DFT results

Calculations on MnFe2Ni3 (Pmma) (-1.5% strain applied along the [001] axis) with PET-OMat-S (machine-learned potential) yield a V/N of 11.4 Å3/atom. Calculations on Hf9V3WAs (P63/mmc) with DFT (PBE) yield an E_f of -0.19 eV atom⁻¹. Calculations on Pt2S2SeTe (Cm) (-3% strain applied along the [010] axis) with DFT (PBE) yield a DOS near E_F (about ±0.4 eV) of 0.252 states/eV per atom. With PBE+D3(BJ), we obtain for ZrPtS2Se2 (P2/m) a hole conductivity effective mass (directional harmonic mean) of 0.483 mₑ. With PET-OMat-S (machine-learned potential), we obtain for ZnO (zinc monoxide) (F-43m) (-0.5% isotropic strain within the (111) plane) (remark: without LO-TO splitting) a highest phonon wavenumber at q = 0 (without LO–TO splitting) of 367 cm-1. When ZnO (P63mc) is measured, the highest zone-centre phonon is 552 cm⁻¹ (the silent B1 mode, at 10 K, by inelastic neutron scattering, on a single crystal). Calculations on Cs2Cd3N2Se (P6/mmm) with PET-OMat-S+D3(BJ) (machine-learned potential) yield an elastic tensor component C11 of 48.47 GPa, an elastic tensor component C12 of 72.49 GPa, an elastic tensor component C13 of 5.00 GPa, an elastic tensor component C33 of 27.95 GPa and an elastic tensor component C44 of -10.95 GPa. With GW (G0W0 from PBE), we obtain for ZrGeSi2O8 (C2/m) a theoretical bandgap energy of 5.00 eV. Calculations on ZrPt6Si6 (P6/mmm) with BLYP yield an E_f of -0.24 eV atom⁻¹. Calculations on Y2Hf2O5Se2 (I4/mmm) (at a pressure of 4 GPa) with mBJ yield an electron band mass of 0.58 mₑ. Calculations on Ag (Im-3m) with r2SCAN+D3(BJ) yield a V/N of 17.1 Å3/atom. Experiment gives Ag (Fm-3m) a volume of 17.05 Å³/atom (293 K, diffraction). With DFT (PBE), we obtain for NiCu (Pm-3m) a Fermi-surface average of v_F of 2.121 10⁵ m/s, a maximum site-projected spin moment of 0.176 μ_B and a relative energy E_rel (reference: P4/mmm structure) of 36.47 meV atom⁻¹. Calculations on PbSnSTe (Pmmn) (+1.2% strain applied along the [001] axis) with PET-OMat-S (machine-learned potential) yield an E_strained − E_unstrained of 0.523 meV atom⁻¹ and a uniaxial stress (+ tensile, − compressive) of 0.454 GPa. With hybrid DFT (HSE06), we obtain for 3C-SiC (F-43m) a theoretical E_g (direct) of 5.760 eV. When SiC (F-43m) is measured, the smallest direct gap is 6.0 eV (cubic, 300 K). Calculations on PbSiCSn (R3m) (+1.5% [1-100]/[0001] shear strain) with rVV10 yield a DOS near E_F (about ±0.2 eV) of 0.389 states/eV per atom, a Fermi-surface average of v_F of 7.644 10⁵ m/s, an E_strained − E_unstrained of -0.012 meV atom⁻¹ and a shear stress component of -0.019 GPa. With rSCAN, we obtain for Ti2N2O (Cmc21) (-3% isotropic strain within the (100) plane) a V/N of 15.8 Å3/atom. Calculations on cristobalite-type boron arsenate (I-4) (+3% isotropic strain within the (110) plane) with PET-MAD-S 1.6+D3(BJ) (machine-learned potential) yield an E_strained − E_unstrained of 8.548 meV atom⁻¹ and a mean in-plane stress σ_∥ (positive = tensile) of 3.955 GPa.